Calculated properties

[rigid-ion Morse (force field)] Mg6ZnO7 (I4/mmm), +2.4% biaxial strain in the (110) plane: atomic volume = 9.8 Å³ per atom
[LDA] ordered Cd0.4Hg0.4Zn0.2Te (R3m): atomic volume = 32.1 Å³ per atom
[HSE06] delafossite LaCuO2 (R-3m), +3% uniaxial strain along [11-20]: atomic volume = 18.3 Å³ per atom; vs lab value: unstrained LaCuO2 (R-3m): volume = 18.10 Å³/atom (diffraction)
[OFR2] Pd5In (P2/m): atomic volume = 15.3 Å³ per atom
[WC] Pt3InC (Pm-3m): atomic volume = 14.9 Å³ per atom
[LDA] InGaP2 (P3m1), -2.25% uniaxial strain along [1-100]: atomic volume = 21.9 Å³ per atom
[r²SCAN] CrCo2In Heusler alloy: atomic volume = 13.1 Å³ per atom
[SevenNet-0 (machine-learned potential)] MgGe5 (P-62m): atomic volume = 19.6 Å³ per atom
[N12] CaPd2Al (Pmmn): atomic volume = 19.0 Å³ per atom
[PBEsol] Ta2Nb7 (C2/m), -1% biaxial strain in the (100) plane: atomic volume = 17.5 Å³ per atom
[r²SCAN] Cs2PtCl2Br2 (Pmm2), -1% biaxial strain in the (001) plane: atomic volume = 39.3 Å³ per atom
[r²SCAN+D4] Ga2SiS (I-42d), +1% uniaxial strain along [100]: atomic volume = 21.3 Å³ per atom